Computed values

Crystal & Space group & Method & Result & lab value \\
\hline
Ni3Si & Pm-3m & DFT-PBEsol & elastic stiffness c33 349 GPa; elastic stiffness c44 148 GPa; elastic stiffness c66 148 GPa & - \\
tetragonal Li$_{2}$B$_{4}$O$_{7}$ & I4$_{1}$cd & r2SCANh & atomic volume 8.9 Å^3/atom & volume = 8.89 Å³/atom (diffraction) \\